We ran GGA-PBEsol on a 2D form of Te4VW and found that its mean distance to the nearest neighbour is 2.670 Å, its height between the outermost atoms is 3.661 Å, its lattice constant a is 3.489 Å, its lattice constant b is 6.059 Å and its mean distance from the V site to its 6 nearest neighbours is 2.669 Å.

We ran PET-OMat-S (machine-learned potential) on Fe3Pt2Ni3 (Pmmm) and found that its volume is 13 Å³ per atom.

When GeSi5 (No. 12) (on the lattice of SnSi5) is calculated with GGA-PBEsol, the calculated smallest direct gap is 0.606 eV.

We ran GGA-PBE on rock-salt tantalum(IV) carbide (No. 225) and found that its density of states within about 0.2 eV of the Fermi level is 0.322 states/eV per atom, its mean Fermi velocity is 9.459 10⁵ m/s, its Drude plasma energy (mean over directions) is 8.159 eV and its resistivity times mean free path, ρλ (mean over directions) is 7.072 10⁻¹⁶ Ω m². In the lab, it shows a plasma energy of 7.9 eV (fit to optical phase data).

We ran LDA on HP3-silicon(IV) sulfide (remark: doubtful: it includes the strain energy of another functional's geometry) and found that its formation energy is -0.7 eV per atom. In the lab, SiS2 (Ibam) shows a formation enthalpy of -250 kJ/mol (298 K, thermochemical tables).

When MgO4Zn3 (No. 6) (Pm order with 42% unlike pairs) is calculated with PBE+D3(BJ) (remark: doubtful: it includes the strain energy of another functional's geometry), the energy relative to the Pm order with 38% unlike pairs is -0.855 meV/atom.

We ran GGA-PBEsol on KLiNb2O6 (No. 155) and found that its calculated smallest direct gap is 1.972 eV.

When body-centered tetragonal zinc monoxide (+0.5% biaxial strain in the (001) plane) is calculated with GGA-PBE, the strain normal to the (001) plane is -0.486 %.

We ran r²SCAN on Al4Sr (No. 139) and found that its volume is 22 Å³ per atom.

When CrRuCl6 (R3) is calculated with rev-vdW-DF2, the formation energy is -1.0 eV per atom.

We ran GFN1-xTB (tight binding) on B4N3As (P-6m2) (on the lattice of B4N3P) (remark: doubtful: it relaxed to a cell whose proportions differ from the given one's by over 8%) and found that its lowest optical phonon at the zone centre (negative if imaginary) is -914.0 cm⁻¹.

When Sb4NBr (P3m1) is calculated with optB88-vdW, the density of states within about 0.4 eV of the Fermi level is 0.401 states/eV per atom.